Computed values

## tetragonal perovskite RuSrO3 (space group I4/mcm, no. 140)
r2SCAN results
magnetization M: 0.40 μ_B/atom
observed: RuSrO3 (orthorhombic perovskite, Pnma): saturation moment per atom = 0.32 μB (single crystal, magnetization)

## manganese selenide MnSe (space group R-3m, no. 166)
BLYP results
magnetization M: 0.00 μ_B/atom